vdW-DF-cx run on 1T-stannic sulfide, biaxial ε_∥ = -0.5%, (0001) plane (remark: without LO-TO splitting) finished: top zone-centre optical mode = 333 cm^-1 [observed: unstrained SnS2 (P-3m1): highest zone-centre phonon 339 cm⁻¹ (single crystal, room-temperature far-infrared reflectivity)]
PBE+D3(BJ) run on hexagonal vanadium(IV) sulfide (VS2) (space group P63/mmc, #194) finished: E_f = -1.00 eV/atom
PET-OMat-S (machine-learned potential) run on tetragonal Cd2SiGeAs4 (space group I-4, #82) finished: E_f = -0.09 eV/atom
GGA-PBE run on orthorhombic PdNi3 (space group Cmmm, #65) finished: net spin moment = 0.57 Bohr magnetons per atom [observed: Ni0.75Pd0.25 (alloy, Fm-3m): saturation moment per atom 0.59 μB]
GGA-PBEsol run on tetragonal Cu2CdSiSe4 (space group I-4, #82), biaxial ε_∥ = -1.2%, (001) plane finished: V/N = 21.9 A^3/atom
GGA-PBE run on rhombohedral Tb5Co2C6 (space group R-3m, #166) finished: cell length a = 5.638 Å, lattice constant c = 22.75 Å
GGA-PBE run on tetragonal ordered PbS0.5Se0.5 (space group P4/mmm, #123), uniaxial strain ∥ [001]: +1% finished: V/N = 28.7 A^3/atom
r²SCAN run on indium(II) selenide (InSe), nanosheet finished: valence band maximum below the vacuum level = 6.22 eV
r²SCAN run on cubic Ba2SnPbO6 (space group Fm-3m, #225), biaxial ε_∥ = +2%, (001) plane finished: wavenumber of the lowest-lying optical phonon at the Brillouin zone centre (negative if imaginary) = -114.8 cm^-1
PET-OMat-S (machine-learned potential) run on Ti4CrN3 (space group P63/mmc) finished: K_0 = 209 GPa
DFT-LDA run on double perovskite Ba2CoMoO6 finished: DOS within ~0.2 eV of E_F = 0.445 states/eV per atom, spin polarisation of the electronic states near the Fermi level = -99.50 %, largest atomic spin magnetic moment = 2.554 μ_B [observed: ordered moment 2 μB (for Co, 4 K, neutron diffraction)]
DFT-LDA run on rhombohedral LiHTaNbO6 (space group R3, #146) (remark: doubtful) finished: harmonic mean of the directional hole effective masses = 2.012 mₑ
r²SCAN run on rhombohedral ordered In0.5Al0.5Sb (space group R3m, #160), uniaxial strain ∥ [0001]: -3% finished: harmonic mean of the directional hole effective masses = 0.279 mₑ
DFT-LDA run on tetragonal Ba3ZnP2Te (space group P4/mmm, #123) finished: V/N = 33.7 A^3/atom
GGA-PBEsol run on trigonal CdMnO2 (space group P3m1, #156), in the CdZnO2 lattice finished: DOS within ~0.4 eV of E_F = 0.192 states/eV per atom, spin polarisation of the electronic states near the Fermi level = 51.54 %, largest atomic spin magnetic moment = 4.334 μ_B
GGA-PBEsol run on monoclinic YSc4In3N8 (space group Pm, #6), biaxial ε_∥ = +1%, (001) plane finished: V/N = 12.3 A^3/atom
CHGNet 0.3.0 (machine-learned potential) run on rhombohedral ScTiBiAlO6 (space group R3, #146) finished: V/N = 11.8 A^3/atom
GGA-PBE run on D019 Mg3Sn (remark: doubtful: it includes the strain energy of another functional's geometry) finished: E_f = -0.11 eV/atom
GGA-PBEsol run on cubic FeBiO3 (space group Pm-3m, #221) finished: DOS within ~0.2 eV of E_F = 0.551 states/eV per atom, spin polarisation of the electronic states near the Fermi level = -63.20 %, largest atomic spin magnetic moment = 2.419 μ_B [observed: FeBiO3 (rhombohedrally distorted perovskite, R3c): ordered moment 4.11 μB (single crystal, for Fe)]
PET-OMAD-S (machine-learned potential) run on cubic cadmium difluoride, at 4 GPa finished: V/N = 12.6 A^3/atom [observed: CdF2 (Fm-3m) at ambient pressure: volume 13.03 Å³/atom (diffraction)]
HSE run on monoclinic iron thiophosphate (FePS3) (space group C2/m, #12) (remark: not the ground state) finished: net spin moment = 0.00 Bohr magnetons per atom
GFN1-xTB (tight binding) run on SiSn (space group F-43m) finished: V/N = 27.5 A^3/atom
DFT-LDA run on rhombohedral ordered NaCl0.8Br0.2 (space group R-3m, #166), biaxial ε_∥ = -2.4%, (0001) plane finished: average electron effective mass = 0.35 mₑ
PET-OMAD-S (machine-learned potential) run on rhombohedral ordered SnSe0.5Te0.5 (space group R-3m, #166) (remark: without LO-TO splitting) finished: top zone-centre optical mode = 129 cm^-1